compound & symmetry & system & functional & GGA-RPBE atomic volume [Å3/atom] & RPBE formation energy [eV atom⁻¹] & lab value \\
\hline
Zr9O10 & C2, monoclinic & compare: mixture & RPBE & 12.92 & -2.536 & - \\
Co3Si5P & P-3m1, trigonal & compare: mixture & RPBE & 13.05 & -0.390 & - \\
V3CAs & Cmcm, orthorhombic & compare: mixture & RPBE & 12.40 & -0.482 & volume 12.21 Å³/atom (diffraction) \\